Calculated properties

half-Heusler AsCoTi (at a pressure of 8 GPa) was studied in DFT (PBEsol), where its lowest ω_opt(Γ) (< 0 if imaginary) equals 277.5 cm^-1. AuHfTi (P4/nmm, #129) was studied in DFT (PBEsol), where its DOS within ~0.2 eV of E_F equals 1.049 states/eV per atom, its isotropic shear modulus μ (Hill approximation) equals 56.14 GPa, its Hill-averaged Young's modulus equals 147.4 GPa, its elastic stiffness c11 equals 182.4 GPa, its elastic stiffness c12 equals 114.3 GPa and its elastic stiffness c13 equals 108.6 GPa. Within r2SCAN meta-GGA, L12 Ni₃Pt (Pm3̄m, #221) (biaxially strained by -2% in the (110) plane) is found to have an average volume per atom of 11.6 Å³/atom. Within PET-OMat-S+D3(BJ) (machine-learned potential), La4Pt4I3Br (Cm) is found to have an isotropic shear modulus μ (Hill approximation) of 10.31 GPa, a Hill-averaged Young's modulus of 27.68 GPa, a highest Γ-point phonon frequency of the simulation cell of 168.4 cm^-1, a formation energy referenced to the P3̄m1 phases of LaPtI and LaPtBr of 1.902 meV/atom and a Poisson's ratio (Hill) of 0.343. Within PET-OMAD-S (machine-learned potential), Pb3Cd2S5 (R-3m) is found to have a formation enthalpy of -0.54 eV/atom. Within mBEEF, GaNSr (P4/nmm, #129) (-1% [100] uniaxial strain) is found to have a DOS within ~0.2 eV of E_F of 0.168 states/eV per atom, an elastic strain energy of 0.522 meV/atom and a stress along the uniaxial loading direction (positive for tension) of -0.744 GPa. Within DFT (PBEsol), AgHf₂Ti (P4/mmm, #123) is found to have a formation enthalpy of -0.06 eV/atom. Within DFT (PBEsol), MoRuTi₂ (Fm3̄m, #225) is found to have an average volume per atom of 14.6 Å³/atom. Ti4CuAg (P4/mmm) (on the lattice of Ti4AuAg) was studied in HSE06 hybrid DFT, where its DOS within ~0.2 eV of E_F equals 0.406 states/eV per atom. MnRu₂Ta (P4/mmm, #123) was studied in HSE06 hybrid DFT, where its net magnetic moment μ equals 1.01 μ_B/atom. Within rVV10, Pd₃S₃Se₂Te (Cm, #8) (remark: without LO-TO splitting) is found to have a highest-frequency Γ mode without LO–TO splitting of 255 cm^-1. Al₂AsIn₄Sb₅ (P3m1, #156) was studied in HSE06 hybrid DFT, where its theoretical E_g (direct) equals 0.296 eV. TlGaAl3As5 (Imm2) was studied in SOGGA, where its theoretical E_g (direct) equals 0.473 eV. Cu₂MnSe₄Si (I4̄2m, #121) (biaxially strained by -0.8% in the (001) plane) was studied in r2SCAN+rVV10, where its average volume per atom equals 21.2 Å³/atom. Within mBJ, HgMg₅O₆ (P6̄m2, #187) is found to have a harmonic mean of the directional hole effective masses of 0.554 m0 and a median energy of optical transitions of 9.616 eV. LaPPd (F4̄3m, #216) was studied in HSE06 hybrid DFT, where its theoretical E_g (direct) equals 1.618 eV and its harmonic mean of the directional hole effective masses equals 0.206 m0. Ag₃Ta (P6̄m2, #187) was studied in r2SCAN meta-GGA, where its ρλ perpendicular to the c-axis equals 8.703 10⁻¹⁶ Ω m². Ba₂BiInO₆ (Fm3̄m, #225) was studied in HSE06 hybrid DFT, where its theoretical band gap equals 1.01 eV. Within r2SCAN+D3(BJ), Cl₂LuS₂Sc (Pmm2, #25) is found to have a lattice parameter a of 3.766 Å, a lattice constant b of 5.173 Å, a c-axis length of 7.420 Å, a calculated density of 4.077 g/cc, a nearest-neighbor distance averaged over all atoms of 2.564 Å and an average distance from Cl to its 2 nearest neighbors of 2.548 Å. Within r2SCAN meta-GGA, barium stannate (C2/m, #12) is found to have a lowest ω_opt(Γ) (< 0 if imaginary) of 54.57 cm^-1, an ε_∞ (isotropic average) of 3.744 and a directionally averaged long-wavelength refractive index of 1.935. As measured, BaSnO3 (Pm-3m) has a refractive index of 2.07. As measured, BaSnO3 (cubic perovskite, Pm-3m) has an electronic permittivity of 4.3 (single crystal, 300 K, spectroscopic ellipsometry). Within r2SCAN meta-GGA, ordered In₀.₇₅Ga₀.₂₅P₀.₇₅Sb₀.₂₅ (Cm, #8) is found to have a lowest ω_opt(Γ) (< 0 if imaginary) of 39.88 cm^-1. Within DFT (PBEsol), Cu₂Hf₃Zn (P4/mmm, #123) is found to have a bulk modulus of 133 GPa. Within DFT (PBEsol), AuZnZr₂ (P4/mmm, #123) is found to have a lattice parameter a of 3.090 Å, a c-axis length of 7.720 Å, a calculated density of 10.02 g/cc and a nearest-neighbor distance averaged over all atoms of 2.895 Å. Pt₂RhSc (P4/mmm, #123) (+2% [100] uniaxial strain) was studied in revTPSS, where its average volume per atom equals 15.3 Å³/atom.